Computed values

According to DFT (r2SCAN), B2 rhodium aluminide has a volume of 13.2 Å³/atom. According to revPBE+D3(BJ), AuIn intermetallic (P4/mmm, no. 123) (uniaxially strained by +1% along [001]) has a volume of 20.0 Å³/atom. According to DFT-PBEsol, Cd2HgSe3 (P3m1) has a volume of 28.5 Å³/atom. According to DFT (r2SCAN), the lead mercury sulfide PbHgS2 (I4/mcm, no. 140) has a volume of 23.0 Å³/atom. At the DFT-PBEsol level, the strontium hafnium tin oxide Sr2HfSnO6 (Fm-3m, no. 225) shows a volume of 13.5 Å³/atom. At the DFT-PBEsol level, the strontium titanium zirconium oxide Sr2TiZrO6 (P4/mmm, no. 123) shows a volume of 13.0 Å³/atom. At the DFT-PBEsol level, copper aluminum dioxide (CuAlO2) (I-42d, no. 122) (+1.6% (001) biaxial strain) shows a volume of 11.0 Å³/atom. In the lab, unstrained CuAlO2 (R-3m) shows a volume of 10.04 Å³/atom (diffraction). According to DFT-PBE, the cesium gold indium chloride Cs2AuInCl6 (Pmn21, no. 31) (at a pressure of 8 GPa) has a volume of 24.6 Å³/atom. According to DFT-PBE, CaF2-type cobalt disilicide has a volume of 12.9 Å³/atom. Measurements on it find a volume of 12.87 Å³/atom (diffraction). According to PET-OMat-S (machine-learned potential), CdZn2P2 (P-42m) (at 5 GPa) has a volume of 19.3 Å³/atom. At the DFT-PBE level, dicobalt silicate (Co2SiO4) (Fd-3m, no. 227) (+0.5% (001) biaxial strain) shows a volume of 9.7 Å³/atom. When unstrained Co2SiO4 (Pnma) is measured, the volume is 10.51 Å³/atom (2 K, diffraction). At the MACE-MPA-0 (machine-learned potential) level, C14 Laves phase BaMg2 shows a volume of 33.7 Å³/atom. Experiment gives it a volume of 34.16 Å³/atom (diffraction). At the PET-MAD-S 1.6+D3(BJ) (machine-learned potential) level, the scandium silver bromide ScAgBr4 (P2/m, no. 10) (uniaxially strained by -1.6% along [001]) shows a volume of 28.1 Å³/atom. At the DFT-PBE level, Sn3HfO8 (Cmmm) shows a volume of 12.7 Å³/atom. According to DFT-PBEsol, AgLiTa2S6 (Cmmm) has a volume of 19.4 Å³/atom. At the DFT (r2SCAN) level, B20 cobalt monosilicide shows a volume of 10.5 Å³/atom. At the EAM (force field) level, CoPd intermetallic (R-3m, no. 166) (-0.75% (10-10) biaxial strain) shows a volume of 13.1 Å³/atom. At the DFT-PBE level, rhombohedral BiAlO3 (R3c, no. 161) (at a pressure of 2.5 GPa) shows a volume of 11.2 Å³/atom. According to DFT-PBEsol, cubic lead(II) titanate (Pm-3m, no. 221) has a volume of 12.1 Å³/atom. In experiments on PbTiO3 (P4mm), the volume is 12.62 Å³/atom (298 K, diffraction). At the DFT (LDA) level, the titanium tantalum silicide TiTaSi4 (Amm2, no. 38) shows a volume of 14.0 Å³/atom. At the DFT-PBE level, Ge4Si (C2/m, no. 12) (+0.8% (100) biaxial strain) shows a volume of 23.5 Å³/atom. At the DFT-PBEsol level, α-germanium(II) sulfide (at a pressure of 2 GPa) shows a volume of 18.7 Å³/atom. When GeS (Pnma) at ambient pressure is measured, the volume is 20.48 Å³/atom (diffraction). According to DFT-PBE, TiTaRu2 intermetallic (P2/m, no. 10) has a volume of 15.8 Å³/atom. At the PET-OMat-S (machine-learned potential) level, Mg2CdZnO4 (P3m1) (+2.4% biaxial strain in the (11-20) plane) shows a volume of 13.7 Å³/atom. At the PET-OMat-S (machine-learned potential) level, CrTiHfN3 (Imm2) (-1% biaxial strain in the (001) plane) shows a volume of 10.0 Å³/atom. According to MACE-MPA-0+D3(BJ) (machine-learned potential), BiSb3Se6 (Cm, no. 8) has a volume of 26.7 Å³/atom. At the DFT-PBE level, Au2BiSbS4 (Cc) shows a volume of 34.0 Å³/atom. At the non-SCC DFTB (tight binding) level, silicon(IV) oxide (SiO2) (P6222, no. 180) (-1% (0001) biaxial strain) shows a volume of 12.9 Å³/atom. In the lab, unstrained SiO2 (P6222) shows a volume of 13.23 Å³/atom (diffraction). According to DFT (LDA), Si2CGe (P-6m2, no. 187) (at a pressure of 4 GPa) has a volume of 14.2 Å³/atom. At the DFT-PBE level, K3SbTe4 (R3c, no. 161) (uniaxially strained by -2.4% along [11-20]) shows a volume of 40.5 Å³/atom. According to PBE+D3(BJ), the tungsten vanadium sulfide WVS4 (P-6m2, no. 187) (-1% (0001) biaxial strain) has a volume of 16.6 Å³/atom. At the PBE+D3(BJ) level, MoSSe (P-3m1, no. 164) shows a volume of 18.5 Å³/atom.